Calculated properties

| formula | space group | system | method | remark | result | experiment |
|---|---|---|---|---|---|---|
| cubic disodium tungstate | - | - | LDA | - | calculated minimum vertical band gap 4.913 eV | - |
| antiperovskite Co₃SnC | - | - | SevenNet-l3i5 (machine-learned potential) | - | atomic volume 11.3 Å^3/atom | - |
| rocksalt thallous iodide | - | - | rev-vdW-DF2 | - | polycrystalline shear modulus in the Voigt-Reuss-Hill approximation 6.72 GPa; isotropic Young's modulus in the Voigt–Reuss–Hill (VRH) scheme 17.78 GPa; energy per atom referenced to the Cmcm structure 2.94 meV atom⁻¹; ν (Hill average) 0.323 | - |
| Ni₂PbSb₃O₈ | Ama2 | - | PBE+U | - | atomic volume 15.8 Å^3/atom | - |
| Ba3MgNb2O9 | P-3m1 | -1.2% uniaxial strain along [0001] | PBE0@PBE | - | calculated band gap Eg 5.33 eV | - |
| orthorhombic bismuth fluoride | - | - | HSE06@PBE | - | calculated band gap Eg 6.55 eV | - |
| Zn₈S₄Te₃Se | P3m1 | - | PBE | - | E_form -0.60 eV/atom | - |
| ordered Hf₀.₇₅Zr₀.₂₅O₂ | P4̄2m | -3% axial strain in the [001] direction | GLLB-SC | doubtful | directionally averaged hole effective mass (harmonic mean) 2.008 m_0 | - |
| AuBr | P42/ncm | - | PBE+D3(BJ) | - | directionally averaged hole effective mass (harmonic mean) 0.690 m_0 | - |
| CrFeGa₂ intermetallic | P4/mmm | +0.8% axial strain in the [110] direction | PBE | - | atomic volume 13.4 Å^3/atom | - |
| BiSbS₃ | - | isolated sheet | PBEsol | - | electron affinity χ 5.22 eV | - |
| SrPbTi₂O₆ (strontium lead titanium oxide) | I4̄2m | - | PBE | - | atomic volume 12.3 Å^3/atom | - |
| Hg₄Zn₄S₇Se | P3m1 | - | Stillinger-Weber (force field) | - | bulk modulus K 81 GPa | - |
| Ca₂ZnN₂ (calcium zinc nitride) | I4/mmm | -1.2% axial strain in the [110] direction | PET-MAD-S 1.6 (machine-learned potential) | - | atomic volume 15.8 Å^3/atom | unstrained Ca2ZnN2 (I4/mmm): volume = 16.26 Å³/atom (diffraction) |
| Ca₂Mg₂OF₆ | Pmmn | under biaxial strain of -1% in the (001) plane | PBEsol | - | strain energy Es 1.638 meV atom⁻¹; mean biaxial stress (tension positive) -1.655 GPa | - |
| CrFeB₈ (chromium iron boride) | C2/m | - | r2SCAN | - | DOS near EF (about ±0.2 eV) 0.092 states/eV per atom | - |
| Pd₃Ni₂Sb₂ (palladium nickel antimonide) | Ibam | - | PBE | - | largest on-site spin moment 0.000 μ_B | - |
| Ge5Sn3 | P3m1 | - | PBE | - | theoretical density 5.264 g/cc; average nearest-neighbour interatomic distance 2.582 Å; unit cell dimension a 4.303 Å; c 14.15 Å; ⟨dNN⟩ (Sn site, 4-fold coordination) 2.693 Å | - |
| TaVSe₅ (tantalum vanadium selenide) | Pm | 1 GPa | PBEsol | - | distance from Se to its farthest first-shell neighbor 2.494 Å; volume strain εV -5.287 % | - |
| ZnIn2Se4 | Aem2 | - | HSE06@PBE | - | calculated band gap Eg 1.74 eV | ZnIn2Se4 (defect chalcopyrite, I-4): band gap = 1.82 eV (photoelectric) |
| InAlAsSb | Pmm2 | under biaxial strain of -0.5% in the (001) plane | PBE | - | distance from Al to its farthest first-shell neighbor 2.669 Å; strain perpendicular to the (001) plane 0.503 % | - |
| Ga2BAl3N6 | P31m | -2% biaxial strain in the (0001) plane | PBEsol | - | unit cell dimension a 5.171 Å; c 4.947 Å; theoretical density 4.569 g/cc; average nearest-neighbour interatomic distance 1.753 Å; smallest first-neighbour distance of gallium 1.933 Å; distance from Ga to its farthest first-shell neighbor 1.949 Å | - |
| Ga₇Te₁₀ (gallium telluride) | R32 | - | PET-MAD-S 1.6 (machine-learned potential) | - | atomic volume 32.3 Å^3/atom | volume = 31.10 Å³/atom (diffraction) |
| ordered AlSb₀.₂₅P₀.₇₅ | P4̄3m | +2% strain along the [001] axis, no transverse cell relaxation | AM05 | - | calculated band gap Eg 0.49 eV | - |